Computed values

crystal	symmetry	theory	atomic volume [Å3/atom]	experimental value
rock-salt NaF	Fm-3m	PET-OMat-S (machine-learned potential)	12.9	volume = 12.44 Å³/atom (303 K, diffraction)
Hf3Zr2N5	Immm	PET-OMAD-S (machine-learned potential)	11.5	-
orthorhombic AuCu2Al	Pmmm	PBEsol	13.7	-
orthorhombic ScGeSbTe4	F222	PBE	31.4	-
cubic antiperovskite Ca3SiO	-	PBE	20.9	Ca3SiO (Pnma): volume = 20.98 Å³/atom (diffraction)
trigonal Al2InN3	P-3m1	PET-OMat-S (machine-learned potential)	9.9	-
orthorhombic ZrS2	Pca21	r²SCAN	20.2	-
monoclinic ordered InSe0.75S0.25	C2/m	PBE+D3(BJ)	28.8	-